Computed values

α-Zr (P63/mmc), neutral H interstitial, 36-atom cell, from the pure elements | DFT (PBEsol) | E_form -0.6 eV
(100)-oriented BiNiP surface (Pca21), 12.0 Å thick film | DFT (PBE) | calculated energy band gap 0.0 eV
dhcp cobalt | DFT-LDA | density of states N(E) averaged over approximately EF ± 0.2 eV 0.943 states/eV per atom | average vF 3.084 10⁵ m/s | spin polarisation of the electronic states near the Fermi level -60.93 % | max. atomic spin moment ms 1.603 Bohr magnetons [measured: Co (phase not stated): ordered moment = 1.71 μB (for Co, net of 3d and 4s parts, neutron diffraction)]
(11-20)-oriented delafossite RhAgO2 surface, 4.7 Å thick film | DFT (PBE) | avg. NN distance rNN 2.023 Å | height difference between the highest and lowest nuclei in the film 2.949 Å | closest atom–atom distance 1.993 Å
NbTaK2O6 (P4/mmm), neutral V_{Ta} defect, 40-atom simulation cell | DFT (PBEsol) | average displacement of first-nearest-neighbor atoms away from the defect site 0.122 Å | maximum atomic displacement in the host lattice 0.169 Å
half-Heusler PtScSb (F-43m), neutral Sc_{Sb} defect, 24-atom supercell, referenced to the pure elements | PET-OMat-S (machine-learned potential) | E_form 1.4 eV
PdPtTe2 (Pm), Al substituting for Pt (site 2 of 3), 12.5% Al | DFT (PBE) | a 7.195 Å | cell length b 7.550 Å | lattice constant c 7.330 Å | mean dopant-site bond length (CN = 4) 2.727 Å | ΔV/V (per-atom volumes) 0.561 %
TaZrC2 (P4/mmm), neutral V_{C} defect (next to 2 Ta and 4 Zr), 32-atom simulation cell, -1.6% equibiaxial strain parallel to (001) | DFT (PBE) | average displacement of first-nearest-neighbor atoms away from the defect site 0.069 Å | maximum atomic displacement in the host lattice 0.157 Å
tetragonal lead titanium oxide, Bi_{Ti} defect, 12.5% Bi-doped | DFT (PBEsol) | a 3.873 Å | lattice constant c 4.470 Å | mean dopant-site bond length (CN = 5) 2.164 Å | ΔV/V (per-atom volumes) 6.569 %
W3Al5 (Pmmm) | r2SCAN meta-GGA | density of states N(E) averaged over approximately EF ± 0.4 eV 0.489 states/eV per atom
PtRu2 (R32), Ni_{Pt} defect, 12.5% Ni-doped | DFT (PBEsol) | a 4.688 Å | lattice constant c 12.95 Å | mean dopant-site bond length (CN = 12) 2.655 Å | ΔV/V (per-atom volumes) -1.208 %
KSbO3 (potassium metaantimonate) (R-3) | HSE06 hybrid DFT | calculated smallest valence-to-conduction band gap at the same k-point 4.406 eV
rock-salt NaBr (Fm-3m) | revPBE | calculated energy band gap 4.1 eV [measured: optical gap = 6.7 eV (lowest absorption peak)]
NiPtCo (P3m1) | PET-OMat-S (machine-learned potential) (remark: without LO-TO splitting) | ω_max(Γ) 274 cm-1
PdRuSi4 (R-3m) | DFT (PBE) | density of states N(E) averaged over approximately EF ± 0.2 eV 0.363 states/eV per atom
(100)-oriented Ni4Pd2Fe surface (C2/m), 12.7 Å thick film | r2SCAN meta-GGA (remark: doubtful: it includes the strain energy of another functional's geometry) | surface energy σ 1.9 J/m2
BaSrTi2O6 (BST50) (P4mm), neutral V_{O} defect (site 2 of 4), 30-atom simulation cell | DFT (PBE) (remark: doubtful: the moment doesn't fit the electron count, so bands are partly filled on this k-mesh) | calculated widest band gap in the vicinity of the Fermi level 1.330 eV | calculated ε(lowest unoccupied) − ε(highest occupied) 0.000 eV [measured: Ba0.5Sr0.5TiO3 (alloy, Pm-3m): optical gap = 3.05 eV (film, spin-coated at 5500 rpm on Si(100), annealed 850 C, reflectance Tauc plot)]
ZrMo2O8 (zirconium molybdate) (P-3m1) | PBE+D3(BJ) | atomic volume 16 Å^3/atom [measured: ZrMo2O8 (C2/c): volume = 13.00 Å³/atom (diffraction)]
GeC3O8 (C2), B substituting for C (site 2 of 2), 1 in 6 | B3LYP | calculated widest band gap in the vicinity of the Fermi level 5.249 eV | calculated ε(lowest unoccupied) − ε(highest occupied) 0.966 eV | total spin magnetic moment of the cell 1 Bohr magnetons | max. atomic spin moment ms 0.187 Bohr magnetons
AlGaInP3 (Imm2) | r2SCAN meta-GGA | orientationally averaged effective hole mass (harmonic average) 0.263 m_0 | Hill shear modulus 45.98 GPa | Hill Young's modulus EH 116.1 GPa
(11-20)-oriented Al5P2As3 surface (R3m), 6.0 Å thick film | CHGNet 0.3.0 (machine-learned potential) | surface energy σ 0.5 J/m2
rock-salt SnTe (Fm-3m) | DFT (PBEsol) | atomic volume 31 Å^3/atom [measured: volume = 31.45 Å³/atom (diffraction)]
(110)-oriented AgO4I surface (I-42m), 11.1 Å thick film | HSE06@PBE | E_vac − E_VBM 8.1 eV
(001)-oriented wolframite indium tantalate surface (P2/c), 10.4 Å thick film | optB88-vdW | electron affinity (EA) 4.1 eV
chalcopyrite zinc tin antimonide | DFT (PBEsol) | a 6.296 Å | lattice constant c 12.55 Å [measured: a = 6.28, c = 12.56 Å (chalcopyrite)]
YAlO3 (Imma) | DFT (PBE) | a 5.249 Å | cell length b 7.501 Å | lattice constant c 5.278 Å
CrVP2Se8 (C2), 2D form, 2 layers thick | r2SCAN+rVV10 | avg. NN distance rNN 2.257 Å | vertical distance between the top and bottom atoms 10.44 Å | mean interlayer d-spacing 6.474 Å
RuZnB4 (Pmm2), (110) surface, 4.9 Å film | DFT (PBE) | density of states N(E) averaged over approximately EF ± 0.2 eV 0.273 states/eV per atom
rutile GeO2 (P42/mnm), (001) surface, 8.7 Å film | DFT (PBE) | E_vac − E_VBM 7.1 eV
Zn5CdS3Se3 (P3m1) | r2SCAN meta-GGA | enthalpy of formation -0.9 eV atom⁻¹
NbVO5 (Pmn21), (100) surface, 5.6 Å film | DFT (PBE) | calculated smallest valence-to-conduction band gap at the same k-point 2.217 eV
SnSi3O8 (Cmmm), neutral V_{O} defect (next to 1 O, 2 Si and 1 Sn), 24-atom simulation cell | r2SCAN meta-GGA | calculated widest band gap in the vicinity of the Fermi level 3.323 eV | calculated ε(lowest unoccupied) − ε(highest occupied) 3.323 eV